According to DFT-PBEsol, ScLuSi2O7 in C2 has a bulk modulus of 157 GPa.
At the HSE06@PBE level, LiInO2 in I41/amd shows a theoretical band gap of 3.3 eV. Measurements on it find an optical gap of 4.0 eV (from a Tauc plot, at an unstated temperature, by diffuse reflectance, on a powder).
According to PET-OMAD-S (machine-learned potential), CrZr10Sb5 in I422 (ε_[110] = -1%, uniaxial) has an energy relative to the unstrained cell of 1.141 meV/atom and a uniaxial stress, positive in tension of -1.783 GPa.
According to DFT (LDA), 2H-WSe2 (at a pressure of 1 GPa) has a volume of 19 Å³ per atom. In experiments on WSe2 (P63/mmc) at ambient pressure, the volume is 20.15 Å³/atom (diffraction).
According to DFT-PBEsol, Al2PbS4 in Cccm (+2% isotropic strain within the (001) plane) has a mean electron effective mass of 0.54 electron masses.
According to DFT-PBEsol, B2 ZrRu in Pm-3m (at 20 GPa) has a lattice constant a of 3.142 Å, a density of 10.29 g/cm³, a mean distance to the nearest neighbour of 2.721 Å, a shortest distance from Ru to its first shell of neighbours of 2.721 Å, a longest distance from Ru to its first shell of neighbours of 2.721 Å and a change in volume of -8.126 %. Experiment gives ZrRu (CsCl type, Pm-3m) at ambient pressure a = 3.25 Å.
According to PET-OMat-S (machine-learned potential), NbLiO3 in C2/m (ε_[010] = -1.6%, uniaxial) has an energy relative to the unstrained cell of 1.600 meV/atom and a uniaxial stress, positive in tension of -2.376 GPa.
According to DFT (LDA), BiI3-type VBr3 has a net magnetic moment of 0.5 μB per atom.
At the DFT-PBEsol level, HfGe2SiO8 in Pmmm (uniaxial [001] strain of +1.5%, laterally clamped) shows a mean electron effective mass of 0.33 electron masses.
According to DFT-PBEsol, VCr2As2I2 in C2/m (uniaxial [001] strain of +2.4%, laterally clamped) has a largest spin moment on one atom of 2.961 μB, an energy relative to the unstrained cell of 1.788 meV/atom and a uniaxial stress, positive in tension of 1.140 GPa.
At the PET-MAD-S 1.6 (machine-learned potential) level, AlGa4As2Sb3 in R3m shows a volume of 27 Å³ per atom.
According to vdW-DF-cx, an isolated sheet of MgI2 (-0.8% in-plane uniaxial strain perpendicular to the shortest lattice vector) (remark: without LO-TO splitting) has a highest zone-center phonon frequency of 305 cm⁻¹.
According to SevenNet-0 (machine-learned potential), Pd5Ca in P6/mmm (remark: without LO-TO splitting) has a highest zone-center phonon frequency of 252 cm⁻¹.
According to BLYP, HfSiC2 in R3m has a theoretical band gap of 1.3 eV.
According to PET-OMat-S (machine-learned potential), VTa2Si6 in C222 has a formation energy of -0.5 eV per atom.
At the DFT-PBEsol level, 2H-CoAgO2 (+0.75% isotropic strain within the (0001) plane) shows an energy relative to the unstrained cell of 1.263 meV/atom and a mean in-plane stress, positive in tension of 2.490 GPa.